| crystal | symmetry | system | experimental value | theory | remark | result |
|---|---|---|---|---|---|---|
| Ga2AlN2As | P3m1 | - | - | OFR2 | - | density of states within about 0.2 eV of the Fermi level 0.157 states/eV per atom |
| KCu$_2$NbS$_4$ (potassium copper niobium sulfide) | Ama2, no. 40 | - | - | r2SCAN+SOC | - | formation energy -1.02 eV per atom |
| InPbSb | P63mc | - | - | PET-MAD-S 1.6 (machine-learned potential) | without LO-TO splitting | highest zone-center phonon frequency 122 cm⁻¹ |
| Sr$_3$Al$_2$As$_4$ (strontium aluminum arsenide) | C2/c, no. 15 | biaxially strained by +1.5% in the (100) plane | - | DFT-PBEsol | doubtful | mean electronic relative permittivity 9.562; long-wavelength refractive index (mean over directions) 3.092 |
| As$_2$Se$_3$ | C2/m, no. 12 | -3% uniaxial deformation along [100] | unstrained As2Se3 (phase not stated): smallest direct gap = 2.0 eV (single crystal, 300 K, optical absorption) | r2SCAN+D3(BJ) | - | calculated smallest direct gap 0.771 eV |
| intermetallic Hf$_3$Zn | P4/mmm, no. 123 | - | - | optPBE-vdW | - | volume 20.5 Å³ per atom |
| Ca$_6$Se$_3$O$_2$ | C2/m, no. 12 | biaxially strained by +0.5% in the (001) plane | - | DFT-r2SCAN | - | longest distance from Se to its first shell of neighbours 2.924 Å; strain normal to the (001) plane -0.273 % |
| Ba$_2$LaTaO$_6$ (barium lanthanum tantalum oxide) | R$\bar{3}$, no. 148 | -3% biaxial strain in (0001), no Poisson relaxation | - | r2SCAN+D3(BJ)-ATM | - | energy relative to the unstrained cell 32.33 meV/atom; mean in-plane stress, positive in tension -11.54 GPa |
| Sr$_3$GeO$_4$ | Amm2, no. 38 | - | - | vdW-DF2 | without LO-TO splitting | highest zone-center phonon frequency 445 cm⁻¹ |
| intermetallic Mg$_2$CdSc$_6$Hg$_3$ | Cmmm, no. 65 | lattice fixed to that of Mg$_2$CdSc$_6$Zn$_3$ | - | WC | - | density of states within about 0.4 eV of the Fermi level 0.995 states/eV per atom |
| Hf$_3$ZrO$_8$ (hafnium zirconium oxide) | P$\bar{4}$m2, no. 115 | biaxially strained by -0.75% in the (100) plane | - | DFT-PBEsol | - | volume 10.9 Å³ per atom |
| Zr$_4$Hf$_3$TiGe$_4$ (zirconium hafnium titanium germanide) | I$\bar{4}$2m, no. 121 | - | - | PET-MAD-S 1.6 (machine-learned potential) | - | elastic constant C44 47.81 GPa; Poisson's ratio (Hill average) 0.348; longitudinal speed of sound in a polycrystal 4.250 km/s; transverse speed of sound in a polycrystal 2.050 km/s; elastic Debye temperature 254.1 K |
| InAl$_3$SbAs$_3$ | P3m1, no. 156 | biaxially strained by -3% in the (10$\bar{1}$0) plane | - | DFT-PBEsol | - | lowest optical phonon at the zone centre (negative if imaginary) 28.45 cm⁻¹ |
| Pt8NiAg | P2/m | - | - | optPBE-vdW | - | volume 15.6 Å³ per atom |
| wurtzite GaP | P6$_3$mc, no. 186 | - | - | MS-B86bl | - | energy relative to the zinc blende structure 8.00 meV/atom |
| HfSnS4 | P3m1 | - | - | rev-vdW-DF2 | - | volume 22.9 Å³ per atom |
| KNaMg2Sn4O10F2 | C2/m | - | - | DFT-r2SCAN | - | formation energy -2.09 eV per atom |
| Cd8SeTe7 | P-42m | - | - | HISS | - | calculated smallest direct gap 1.900 eV |
| intermetallic AgAl | P4$_2$/mmc, no. 131 | - | AgAl (R-3m): volume = 17.18 Å³/atom (diffraction) | DFT-PBEsol | - | volume 16.2 Å³ per atom |
| GaAl$_3$N$_4$ (gallium aluminum nitride) | R$\bar{3}$m, no. 166 | -0.75% uniaxial deformation along [1$\bar{1}$00] | - | DFT-r2SCAN | - | volume 8.5 Å³ per atom |
| intermetallic HfTaAl | Ima2, no. 46 | - | - | DFT-r2SCAN | - | electron-phonon coupling constant λ 0.503; electrons' mean free path at 300 K 5.195 nm |
| Cd$_2$Zn$_2$S$_3$Se | Cmm2, no. 35 | +2.4% uniaxial deformation along [010] | - | r2SCAN0 | - | calculated smallest direct gap 3.131 eV |
| Cs$_4$Ba$_3$SrAs$_2$Sb$_2$ | Fmm2, no. 42 | - | - | DFT-PBEsol | - | volume 46.0 Å³ per atom |
| ZrCr5Ga2 | P-4m2 | - | - | MACE-MPA-0 (machine-learned potential) | - | shear modulus (Hill average) 88.72 GPa; Young's modulus (Hill average) 226.5 GPa; elastic constant C11 316.8 GPa; elastic constant C12 65.61 GPa; elastic constant C13 119.1 GPa; elastic constant C33 280.3 GPa |
| BaPtP | P-6m2 | - | - | DFT (LDA) | - | volume 23.0 Å³ per atom |
| Ba6InGaO10 | I-42m | +3% biaxial strain in the (001) plane, other dimensions held | - | OFR2 | - | density of states within about 0.4 eV of the Fermi level 1.153 states/eV per atom |
| Mg4CuZn | I422 | - | - | PET-OMat-S (machine-learned potential) | - | volume 18.9 Å³ per atom |
| AgBi3O6 | P2/m | - | - | DFT-PBEsol | - | lattice constant a 3.922 Å; lattice constant b 5.664 Å; lattice constant c 6.916 Å; density 9.165 g/cm³; mean distance to the nearest neighbour 2.138 Å; β of the conventional cell 101.6 ° |
| ScN (scandium nitride) | P$\bar{6}$m2, no. 187 | - | ScN (Fm-3m): volume = 10.94 Å³/atom (diffraction) | DFT (LDA) | - | volume 11.1 Å³ per atom |
| intermetallic MgNbIrZn | F$\bar{4}$3m, no. 216 | - | - | DFT-r2SCAN | without LO-TO splitting | highest zone-center phonon frequency 307 cm⁻¹ |
| rock-salt GaTe | Fm$\bar{3}$m, no. 225 | - | GaTe (monoclinic, C2/m): highest zone-centre phonon = 283.8 cm⁻¹ (angle-resolved polarized Raman) | optB88-vdW | without LO-TO splitting | highest zone-center phonon frequency 72 cm⁻¹ |
| Cs2SeI4 | I4/mmm | - | - | r2SCAN+D4 | - | volume 51.3 Å³ per atom |